Computed values

compound, space group, system, functional, remark, result, experimental value
triclinic ordered NaAgGa0.25Al1.75O4, No. 1, -, HSE06, -, formation energy -2.23 eV/atom, -
Pt2CuAl, P4/mmm, (221) surface, r2SCAN, -, work function φ 4.73 eV, -
rhombohedral Al2MgO4, No. 160, N-for-O substitution, "the study of a defect (r²SCAN, against HSE06's band edges)", -, "E_form (mid-gap Fermi level, growth conditions favoring the defect) 2.70 eV", -
alpha-NiS, P63/mmc, -, r2SCAN, -, shear modulus of elasticity 51 GPa; elastic modulus 133 GPa, -
Mg7W3Mo3(OH)2N12, P3m1, -, HSE06, -, theoretical bandgap energy 0.88 eV, -
trigonal Cs2Zr7Ta2C6Bi4, No. 147, -, r2SCAN, -, K_0 47 GPa, -
BaIn2O4, Pnma, (410) surface, r2SCAN, -, surface energy 0.98 J/m², -
tetragonal Ni6Y2TbB6C3, No. 139, -, r2SCAN, 4f moments left out, net magnetic moment μ 0.00 μB per atom, -
cubic Hf5ThN8, No. 212, -, HSE06, -, theoretical bandgap energy 1.99 eV, -
triclinic Al2Mg4CaLi2N6, No. 2, -, "PBEsol ΔSCF, scaled to measurement", -, estimated lowest 4f→5d absorption energy of Ce³⁺ 1.95 eV, -
tetragonal NdLiCl4, No. 88, -, r²SCAN+rVV10, -, atomic volume 23.5 Å³ per atom, -
orthorhombic NiCo2, No. 71, -, r2SCAN, -, formation energy 0.02 eV/atom, -
Ti7Pt8AlSi8, F-43m, -, "r²SCAN, for its lowest face", -, surface energy γ 1.73 J/m²; work function 4.37 eV, -
tetragonal NbTi4C4N, No. 87, -, r2SCAN, -, K_0 280 GPa, -
calcium ferrite-type Sc2SrO4, -, -, r2SCAN, -, theoretical density 4.60 g/cc; E_hull (compound itself excluded from the hull) -42 meV atom⁻¹; cohesion energy 6.68 eV/atom, density 4.59 g/cm³
PbSb2O6-type SrSb2O6, P-31m, -, r2SCAN, -, formation energy -2.08 eV/atom, -
ZnAlSiN3, P21, -, r2SCAN, -, net magnetic moment μ 0.00 μB per atom, -
triclinic Al9Mg7Sr2BaCsN16, No. 1, -, r2SCAN, -, net magnetic moment μ 0.00 μB per atom, -
orthorhombic ordered Ge0.6875Si0.3125O2, No. 65, -, evGW0 from r²SCAN, -, lowest direct quasiparticle bandgap at the evGW₀ level 5.16 eV, -
tetragonal Bi2O3, No. 114, -, G0W0@r²SCAN (with r²SCAN's spin-orbit coupling added), -, theoretical minimum direct band gap (G0W0+SOC) 2.64 eV; theoretical minimum direct gap minus fundamental gap from G0W0 with spin-orbit coupling 0.03 eV, -
tetragonal TiThSi, No. 139, -, r2SCAN, -, K_0 95 GPa, -
monoclinic TaAgCa2O6, No. 11, -, r2SCAN, -, net magnetic moment μ 0.00 μB per atom, -
monoclinic VS3, No. 11, -, r²SCAN+rVV10, -, net magnetic moment μ 0.00 μB per atom, -
Ni(BF4)F, I-4, -, r²SCAN+U, -, theoretical density 3.45 g/cc; E_hull (compound itself excluded from the hull) 12 meV atom⁻¹, -
triclinic NbS3, -, -, r²SCAN+rVV10, -, theoretical density 4.09 g/cc; cohesion energy 4.95 eV/atom, density 4.143 g/cm³ (distorted ZrSe3 type)
Y3Zr2Sn2Sb, I4/mmm, -, r2SCAN, the magnetic order is undecided, net magnetic moment μ 0.00 μB per atom, -
Hf2CN, I41/amd, dilute Cu solute, r2SCAN, -, enthalpy of solution of Cu 2.15 eV; ΔH_sol(Cu) at saturation 2.15 eV; change in crystal volume on incorporating a single copper impurity -0.1 Å3; heat of solution at saturation minus that from the element 0.00 eV, -
orthorhombic In2MgCs4As4, No. 49, -, r2SCAN, -, atomic volume 37.7 Å³ per atom, -
trigonal Ru4TiBa6CsO18, No. 156, -, r²SCAN+rVV10, -, largest site-resolved magnetic moment 1.37 μ_B; J_s 0.00 T; energy of the lowest non-ferromagnetic order relative to the ferromagnetic state -55.9 meV per magnetic atom, -
Ge2TeSe, Pmc21, -, r²SCAN+rVV10, -, theoretical density 5.61 g/cc; E_hull (compound itself excluded from the hull) 59 meV atom⁻¹; cohesion energy 3.43 eV/atom, -
triclinic Cu2Se3O10, No. 1, -, r²SCAN+U+rVV10, -, theoretical density 4.20 g/cc; E_hull (compound itself excluded from the hull) 67 meV atom⁻¹, -
Zn3GeO2N2, Pmc21, -, HSE06, -, theoretical E_g^dir 2.44 eV; theoretical band gap with SOC 2.44 eV; theoretical density 5.88 g/cc; E_hull (compound itself excluded from the hull) 17 meV atom⁻¹, -